* Ba2SrO(O2)2 (No. 139): r2SCAN static dielectric constant ε0 27.7
* (2-1-12)-oriented ordered TaGe1.5Si0.5 surface (No. 151): r2SCAN γ_surf 1.60 J/m2
* Cr2B9P13 (P3m1), (0001) surface, no spin: r2SCAN (remark: may be polar) γ_surf 1.93 J/m2
* K11CuSi12O12N12 (No. 1): r2SCAN+rVV10 shear modulus of elasticity 46 GPa, Young's modulus 118 GPa
* Sr3Bi2Se6 (No. 166): HSE06 with spin-orbit coupling theoretical bandgap 0.60 eV
* (101)-oriented BaYScTe4 surface (No. 62): r2SCAN γ_surf 0.57 J/m2
* (010)-oriented Np2P2H surface (No. 72): r2SCAN (remark: on (010), N next to Np, H to P) final-state energy for NH3 dissociation onto adjacent sites (r2SCAN) 0.25 eV
* MnFe6Ga6 (No. 71): r2SCAN shear modulus of elasticity 69 GPa, Young's modulus 176 GPa
* Y6NiCuGe4 (No. 13): r2SCAN magnetization M 0.16 Bohr magnetons per atom
* Sr2AlO3Cl (No. 129): r2SCAN+rVV10 magnetization M 0.00 Bohr magnetons per atom
* monoclinic Ni4B3, hydrogen interstitial defect: r2SCAN H binding energy (one added atom) -0.56 eV, change in cell volume induced by one extra hydrogen atom 1.8 Å^3, M_tot(host cell + one H atom) − M_tot(host cell) 0.00 μB
* CaZr4O4 (No. 10): r2SCAN (remark: the magnetic order is undecided) largest atom-resolved magnetic moment 0.08 μB, net magnetization 0.08 T, modulus of the electron spin polarization P(EF) 21 %
* Y3Ir7Si4 (No. 12): r2SCAN heat of formation -1.03 eV per atom
* GeTa4Te4 (Ibam), (120) surface: r2SCAN+rVV10 γ_surf 0.17 J/m2
* ZnB2O4 (No. 15): HSE06 theoretical smallest valence-to-conduction band separation at the same k-point 6.80 eV
* La2CuCoO6 (No. 14): r2SCAN density 7.16 g/cc, energy relative to competing phases -7 meV/atom, cohesive energy Ec 5.76 eV per atom
* Sc10C4O7 (No. 2): HSE06 theoretical bandgap 1.04 eV
* Fe14BeZn (No. 123): r2SCAN heat of formation 0.00 eV per atom
* Y2Sc2O4(OH)2Se (No. 166): G0W0 with spin-orbit coupling theoretical bandgap 3.12 eV
* ZrAl3-type MnPd3: r2SCAN V/N 14.9 Å³ per atom; vs measured: volume = 14.83 Å³/atom (diffraction)
* (011)-oriented Y3Cu2Al9 surface (No. 71): r2SCAN γ_surf 1.37 J/m2
* Ni3Ga3Ge2 (R3m): r2SCAN shear modulus of elasticity 59.5 GPa, Young's modulus 155 GPa
* K4MgAu7 (No. 164): r2SCAN heat of formation -0.32 eV per atom
* W5Re2C7 (No. 38): r2SCAN magnetization M 0.00 Bohr magnetons per atom
* (10-12)-oriented Ca2IrSi3 surface (No. 191): r2SCAN γ_surf 1.17 J/m2
* IrV2O6 (No. 136): r2SCAN density 7.18 g/cc, energy relative to competing phases 31 meV/atom, cohesive energy Ec 5.78 eV per atom, N(EF) 0.11 per eV per atom
* Cu3AgBe4 (P4/mmm): r2SCAN density 6.71 g/cc, energy relative to competing phases 85 meV/atom, cohesive energy Ec 3.75 eV per atom, N(EF) 0.23 per eV per atom
* (051)-oriented CuBeAlSiPN5 surface (No. 20): r2SCAN γ_surf 2.27 J/m2
* HfBe2C2 (No. 164): r2SCAN V/N 9.2 Å³ per atom
* Sc2TaCO2 (P63/mmc), (10-10) surface: r2SCAN γ_surf 0.61 J/m2
* HgGe7V16O48 (No. 2): r2SCAN+U density 5.07 g/cc, energy relative to competing phases 73 meV/atom
* In3Ga27Sn2O48 (P1): r2SCANh heat of formation -2.02 eV per atom